| Formula | Symmetry | System | Functional | Remark | Result | expt. |
|---|---|---|---|---|---|---|
| tetragonal KMgAs | #129 | - | r²SCAN | - | theoretical density 2.85 g/cm3 | - |
| tetragonal KFe2As2 | #139 | - | r²SCAN | - | theoretical density 4.62 g/cm3; formation energy ΔEcp relative to the most competing phases -83 meV per atom; cohesive energy Ec 3.58 eV atom⁻¹ | - |
| tetragonal K4CuF6 | #139 | - | HSE06 | - | total magnetic moment per atom 0.09 μB/atom | - |
| orthorhombic ordered AuTe0.5S0.5 | #31 | - | r²SCAN | - | high-frequency dielectric constant ε∞ (r2SCAN) 10.87 | - |
| monoclinic Sm2FeMoO6 | #14 | - | r2SCAN+U | 4f moments left out | largest local moment 3.96 μB; Js 0.19 T; lowest energy among non-FM spin configurations, referenced to FM -122 meV per magnetic atom | - |
| NaMgGaP2 | P3m1 | - | HSEsol | - | calculated minimum direct band gap 1.12 eV; theoretical density 2.92 g/cm3; formation energy ΔEcp relative to the most competing phases 63 meV per atom | - |
| hexagonal KAu | #194 | - | r²SCAN | - | theoretical density 5.32 g/cm3; cohesive energy Ec 2.36 eV atom⁻¹ | - |
| Li2BeSiO4 | I-42m | - | r2SCANh | - | volume 8.5 A^3/atom | Li2BeSiO4 (Pc): volume 8.88 Å³/atom (diffraction) |
| TlSbO3 | R-3 | - | r²SCAN | - | theoretical density 6.79 g/cm3; formation energy ΔEcp relative to the most competing phases -101 meV per atom; cohesive energy Ec 4.03 eV atom⁻¹ | - |
| tetragonal CuGaSnSe4 | #82 | - | r2SCAN+rVV10 | - | G-modulus 24 GPa; E 61 GPa | - |
| rhombohedral Ba2SrWO6 | #148 | - | r²SCAN | - | total magnetic moment per atom 0.00 μB/atom | - |
| monoclinic CsLiPtSe3 | #11 | start: r²SCAN | GW (G₀W₀@r2SCAN) | - | calculated energy gap 1.50 eV | - |
| K2HfS3 | Cmc21 | - | G₀W₀@r2SCAN | - | calculated Eg,dir − Eg (G0W0, no excitonic effects) 0.00 eV | - |
| CuCrP2Se6 | C2 | - | r2SCAN+rVV10 | - | theoretical density 4.88 g/cm3; formation energy ΔEcp relative to the most competing phases -18 meV per atom; cohesive energy Ec 3.45 eV atom⁻¹ | - |
| monoclinic Na3WN3 | #7 | - | r²SCAN | - | volume 15.5 A^3/atom | Na3WN3 (Cc): volume 15.37 Å³/atom (293 K, diffraction) |
| rhombohedral La2CuAlO6 | #148 | - | HSE06 | - | calculated energy gap 2.46 eV | - |
| LuCu3S3 | R-3 | - | HSE06 | - | calculated minimum direct band gap 2.50 eV | LuCu3S3 (trigonal, P-3): band gap 1.5 eV (thermal gap from conductivity) |
| rhombohedral Cd2Os(CN)6 | #148 | - | r²SCAN | - | enthalpy of formation 0.20 eV atom⁻¹ | - |
| monoclinic Cs2PbSn | #15 | - | r²SCAN | - | enthalpy of formation -0.40 eV atom⁻¹ | - |
| orthorhombic CoO(OH) | #31 | - | r2SCAN+rVV10 | without LO-TO splitting | maximum zone-center phonon frequency (no LO-TO splitting) 1659 cm-1 | - |
| zinc-blende InSb | #216 | - | HSE06 under pressure (with r2SCAN+rVV10's cells and pressures) | - | HSE06 band gap volume deformation potential -6.59 eV; change in the lowest direct HSE06 energy gap per unit volumetric strain -6.59 eV | - |
| rhombohedral LaGaO3 | #167 | - | r2SCANh | - | total magnetic moment per atom 0.00 μB/atom | - |
| TlIn3S5 | C2/m | - | PBE | - | volume 25.2 A^3/atom | volume 23.56 Å³/atom (diffraction) |
| K2NiCoCl6 | P21/c | - | r2SCAN+U+rVV10 | - | volume 22.2 A^3/atom | - |
| orthorhombic CuMnVO4 | #63 | - | r²SCAN | - | enthalpy of formation -1.99 eV atom⁻¹ | - |
| L12 NiPt3 | Pm-3m | - | PBEsol | - | theoretical density 19.12 g/cm3; DOS(EF) 1.70 per eV per atom | - |
| monoclinic NiZr2S4 | #12 | double counting: fixed, kelvin: 600 | PBEsol+DMFT at 600 K with a fixed double counting, paramagnetic | - | paramagnetic DMFT band gap 0.0 eV; DMFT mass enhancement 2.2; DMFT electronic specific heat coefficient per formula unit 8.9 mJ/(mol K²); largest long-lived local moment of the paramagnet along a single axis from dynamical mean-field theory 0.4 μB; maximum DMFT instantaneous local moment √⟨m_z²⟩ 1.05 μB | - |
| cubic Ti2Rh6B | #225 | - | PBEsol | - | volume 13.2 A^3/atom | - |
| PdAsPO6 | P312 | - | r²SCAN | - | calculated energy gap 2.02 eV | - |
| triclinic MnFeO3 | #2 | - | r2SCAN+U+rVV10 | - | largest local moment 3.87 μB; Js 0.23 T; lowest energy among non-FM spin configurations, referenced to FM -153 meV per magnetic atom | - |
| CaW2O7 | Cmc21 | - | r²SCAN | - | volume 12.5 A^3/atom | - |
| monoclinic Na11Mn8(PO4)P8 | #3 | - | r²SCAN | - | total magnetic moment per atom 0.00 μB/atom | - |